Calculated properties

r²SCAN predicts that Na2I3BrF2 (I4mm) has a mass density of 3.899 g/cm³, an average nearest-neighbour interatomic distance of 2.525 Å, a lattice constant a of 4.913 Å, a lattice parameter c of 19.22 Å and an average distance from the Na site to its 4 nearest neighbors of 2.457 Å.
MS-PBEl predicts that TiPtAl2 (P4/mmm) has a volume per atom of 15.3 Å³/atom.
HSE06 predicts that Gd3S2F4 (I4/mmm) (-1.5% uniaxial strain along [001]) has a volume per atom of 16.5 Å³/atom.
r²SCAN predicts that PtPdV6Si4 (Pm) (-1% uniaxial strain along [010]) has a lattice constant a of 5.292 Å, a length of lattice vector b of 3.995 Å, a lattice parameter c of 7.613 Å, a mass density of 7.446 g/cm³, an average nearest-neighbour interatomic distance of 2.465 Å and a d_min(Pd–first shell) of 2.495 Å.
r²SCAN gives Cr5Sn (Cmmm) a volume per atom of 12.7 Å³/atom.
GGA-PBEsol gives CaAl2Sb2 (R-3m) an E_f of -0.39 eV/atom.
r²SCAN gives Mn3CoAl4 (P4/mmm) a volume per atom of 12.9 Å³/atom.
PET-OMat-S (machine-learned potential) predicts that ordered ZnS0.75Te0.25 (Pm) (remark: without LO-TO splitting) has a highest-frequency Γ mode without LO–TO splitting of 303 cm-1.
GGA-PBEsol gives Ca2MgAu2 (Immm) a Debye temperature ΘD from the average sound velocity of 204.6 K.
GGA-PBEsol gives digadolinium carbide (R-3m) a longitudinal wave velocity of the polycrystalline aggregate of 3.243 km/s, a transverse elastic wave velocity in the polycrystal of 1.743 km/s and a Debye temperature ΘD from the average sound velocity of 204.8 K.
rVV10 gives C4H10NO5Re (Pca21) (at 1 GPa) a volume per atom of 8.8 Å³/atom. Experiment gives C4H10NO5Re (Pca21) at ambient pressure a volume of 9.40 Å³/atom (100 K, diffraction).
SevenNet-0 (machine-learned potential) gives rambergite (manganese sulfide) (at 4.5 GPa) (remark: not the ground state) a volume per atom of 20.8 Å³/atom. In experiments on MnS (F-43m) at ambient pressure, the volume is 21.95 Å³/atom (diffraction).
HSE12s gives GaAs5 (Cc) a computed energy band gap of 0.67 eV.
PET-OMat-S (machine-learned potential) gives LiAgBi2Se4 (P2/m) an E_f of -0.48 eV/atom.
r²SCAN predicts that V3Zn2 (I4/mmm) (+1% uniaxial strain along [110]) has a mean ε_trans of -0.531 %.
r²SCAN gives ZrTa2Al4 (I4/mmm) an optical reflectivity at a wavelength of 589 nm of 51.91 %, a real part of the complex refractive index at 589 nm of 3.468, a real part of the complex refractive index at 193 nm of 1.946 and an optical constant k at λ = 193 nm of 2.657.
WC predicts that BaPdF5 (Immm) has a D(E) averaged from about 0.2 eV below to about 0.2 eV above EF of 0.087 states/eV per atom.
MACE-MPA-0 (machine-learned potential) gives TiNiSi4 (F222) a bulk elastic modulus of 130 GPa.
GGA-PBEsol gives MoFe4Au (F-43m) (+2% biaxial strain in the (001) plane) (remark: doubtful) a D(E) averaged from about 0.2 eV below to about 0.2 eV above EF of 0.808 states/eV per atom, a spin polarization around the Fermi energy of -8.24 %, a largest local spin magnetic moment μ_spin of 1.806 μ_B, an E_strained − E_unstrained of 9.983 meV per atom and an average in-plane stress (tensile positive) of 6.593 GPa.
N12 predicts that CsCl-type CoSi (Pm-3m) (+1.6% uniaxial strain along [001], other dimensions held) has a D(E) averaged from about 0.2 eV below to about 0.2 eV above EF of 0.908 states/eV per atom, a ⟨vF⟩ of 2.587 10⁵ m/s, a spin polarization around the Fermi energy of -52.43 %, a largest local spin magnetic moment μ_spin of 0.487 μ_B, an E_strained − E_unstrained of 0.780 meV per atom and a tension-positive uniaxial stress of 2.696 GPa.
r²SCAN gives barium tetragermanate (P321) (+1.6% biaxial strain in the (11-20) plane, other dimensions held) (remark: doubtful: two programs disagree under PBEsol) an E_strained − E_unstrained of 4.857 meV per atom.
SevenNet-l3i5 (machine-learned potential) predicts that Ag8Zr (I4/mmm) (remark: without LO-TO splitting) has a highest-frequency Γ mode without LO–TO splitting of 142 cm-1.
r2SCAN+D3(BJ) predicts that Hf2Zr2S5Se3 (Pm) (+3% shear strain between [100] and [010]) has a mh* (harmonic average over directions) of 0.306 m_0, an E_strained − E_unstrained of 3.661 meV per atom and a tangential stress of 1.656 GPa.
PET-OMat-S (machine-learned potential) gives MoNi5Si6 (P4mm) an E_f of -0.40 eV/atom.
r²SCAN gives K2MoOCl5 (I4mm) (-3% uniaxial strain along [100], other dimensions held) a total magnetic moment per atom of 0.11 μ_B/atom.
PBEsol+U predicts that CuGaCl4 (I-4) has a volume per atom of 25.1 Å³/atom. In the lab, CuGaCl4 (P-42c) shows a volume of 24.90 Å³/atom (288 K, diffraction).
HSE06+D3(BJ) gives C20H10N4S2 (P-1) an electron band mass of 2.12 m_0.
HSE06 predicts that Mg2HgZnSe3S (Cm) (at 3 GPa) has an electron band mass of 0.17 m_0.
GGA-PBEsol predicts that WCrNi6 (Pmm2) (+2% uniaxial strain along [010], other dimensions held) has a D(E) averaged from about 0.4 eV below to about 0.4 eV above EF of 0.981 states/eV per atom, a largest local spin magnetic moment μ_spin of 1.569 μ_B, an E_strained − E_unstrained of 5.497 meV per atom and a tension-positive uniaxial stress of 7.572 GPa.
GGA-PBEsol gives TaTi2 (Fd-3m) an E_f of 0.20 eV/atom.
HSE06 predicts that Ca3SeTe2 (P-3m1) (on the lattice of Ca3STe2) has a bulk elastic modulus of 50 GPa.
revTPSS gives AlBN2 (Pmm2) (at 4 GPa) a computed energy band gap of 2.74 eV.